DFT results

We ran MACE-MPA-0 (machine-learned potential) on Zn2HgCdSe4 [P-42m] ([110], [001] shear strain component = +4.5%) (remark: without LO-TO splitting) and found that its highest Γ-point phonon frequency is 186 cm⁻¹. When AlPtTa [F-43m] is calculated with PET-MAD-S 1.6 (machine-learned potential) (remark: without LO-TO splitting), the highest Γ-point phonon frequency is 295 cm⁻¹. When NaCs3S [Pm-3m] (at the lattice parameters of Cs3NaSe) is calculated with GGA-PBEsol (remark: without LO-TO splitting), the highest Γ-point phonon frequency is 94 cm⁻¹. We ran PET-OMAD-S (machine-learned potential) on PdV2 [P4/nmm] (remark: without LO-TO splitting) and found that its highest Γ-point phonon frequency is 315 cm⁻¹. When CN [Pnnm] is calculated with HSE (remark: without LO-TO splitting), the highest Γ-point phonon frequency is 1401 cm⁻¹. Experimentally, CN (Pbca) has a highest zone-centre phonon of 2340 cm⁻¹ (20 K, Raman spectroscopy). When ZrHf3CN3 [Pm-3m] is calculated with SOGGA (remark: without LO-TO splitting), the highest Γ-point phonon frequency is 584 cm⁻¹. When ThO2 (thoria) [Fm-3m] ([111] axis strained uniaxially by -0.75%) is calculated with r²SCAN (remark: without LO-TO splitting), the highest Γ-point phonon frequency is 455 cm⁻¹. Experiment gives unstrained ThO2 (Fm-3m) a highest zone-centre phonon of 465.7 cm⁻¹ (Raman). When rhombohedral bismuth [R-3m] (uniaxial strain ∥ [1-100]: +3%, transverse dimensions constant) is calculated with PET-OMat-S (machine-learned potential) (remark: without LO-TO splitting), the highest Γ-point phonon frequency is 90 cm⁻¹. In experiments on unstrained Bi (rhombohedral, R-3m), the highest zone-centre phonon is 100 cm⁻¹ (inelastic neutron scattering). When VAu4 [I4/mmm] (+3% biaxial strain in the (001) plane, other dimensions held) is calculated with GGA-PBEsol (remark: without LO-TO splitting), the highest Γ-point phonon frequency is 224 cm⁻¹. When ZnPbSn2P3Sb [P1] (+0.5% biaxial strain in the (100) plane) is calculated with r²SCAN (remark: without LO-TO splitting), the highest Γ-point phonon frequency is 331 cm⁻¹. When Hg2Mg2SSe3 [P3m1] is calculated with GGA-PBEsol (remark: without LO-TO splitting), the highest Γ-point phonon frequency is 343 cm⁻¹. We ran PET-OMAD-S (machine-learned potential) on ZrTi2AgN [P4/mmm] (remark: without LO-TO splitting) and found that its highest Γ-point phonon frequency is 634 cm⁻¹. We ran rVV10 on InGaS2Se [Cmc21] (-0.75% uniaxial strain along [010]) (remark: without LO-TO splitting) and found that its highest Γ-point phonon frequency is 353 cm⁻¹. When IrMo3 [Pm-3n] ([111] axis strained uniaxially by +2%) is calculated with GGA-PBEsol (remark: without LO-TO splitting), the highest Γ-point phonon frequency is 280 cm⁻¹. When NiSbAs [Pmn21] is calculated with GGA-PBEsol (remark: without LO-TO splitting), the highest Γ-point phonon frequency is 268 cm⁻¹. When MgHg2Cd2S5 [Imm2] is calculated with r²SCAN (remark: without LO-TO splitting), the highest Γ-point phonon frequency is 353 cm⁻¹. When ordered Hg0.25Mg0.75Se [P-43m] is calculated with r²SCAN (remark: without LO-TO splitting), the highest Γ-point phonon frequency is 298 cm⁻¹. When Hf4S3Se3Te2 [P3m1] is calculated with r2SCAN+rVV10 (remark: without LO-TO splitting), the highest Γ-point phonon frequency is 301 cm⁻¹. When ZrTeS4 [C2/m] is calculated with PET-OMAD-S+D3(BJ) (machine-learned potential) (remark: without LO-TO splitting), the highest Γ-point phonon frequency is 322 cm⁻¹. We ran MACE-MPA-0 (machine-learned potential) on BiSeO [I4/mmm] (remark: without LO-TO splitting) and found that its highest Γ-point phonon frequency is 372 cm⁻¹. When PdNb2 [Fmmm] (-1% biaxial strain parallel to (100)) is calculated with r²SCAN (remark: without LO-TO splitting), the highest Γ-point phonon frequency is 236 cm⁻¹. When Tl2SiSe3 [P-1] (-1.6% biaxial strain parallel to (001)) is calculated with r²SCAN (remark: without LO-TO splitting), the highest Γ-point phonon frequency is 456 cm⁻¹. We ran PET-MAD-S 1.6 (machine-learned potential) on Zr3O [R-3c] (remark: without LO-TO splitting) and found that its highest Γ-point phonon frequency is 407 cm⁻¹. We ran HSE on SnMnSr2O6 [I4/m] (remark: without LO-TO splitting) and found that its highest Γ-point phonon frequency is 801 cm⁻¹.